Computed values

Mg5Sn2O7 in C2/m (on the lattice of Mg5Zn2O7) was studied in optB86b-vdW, where its CBM effective mass equals 0.48 m₀.

When Si0.75Ge0.25 (diamond-type random alloy, Fd-3m) is measured, the highest zone-centre phonon is 502 cm⁻¹ (film, 300 K, Raman scattering). Within SevenNet-l3i5 (machine-learned potential), GeSi3 in Pmn21 (remark: without LO-TO splitting) is found to have a highest phonon wavenumber at q = 0 (without LO–TO splitting) of 444 cm⁻¹.